Calculated properties

DFT (PBE) gives Lu (P63/mmc) (-1% uniaxial strain along [0001]) an average volume per atom of 28.8 A^3/atom. When unstrained Lu (P63/mmc) is measured, the volume is 29.69 Å³/atom (diffraction).
DFT-LDA gives HfSiC2 (R3m, #160) (-0.5% biaxial strain in the (0001) plane) an E_strain of 0.726 meV/atom and an average in-plane normal stress (+ tensile, − compressive) of -1.790 GPa.
PET-OMAD-S (machine-learned potential) predicts that w-BN (P63mc) (+2.25% shear strain between [11-20] and [0001]) has an E_strain of 2.858 meV/atom and a shear stress τ of 6.926 GPa.
WC gives Hg2S (Pn-3m, #224) (remark: doubtful) a density of states within about 0.2 eV of the Fermi energy of 0.772 states/eV per atom.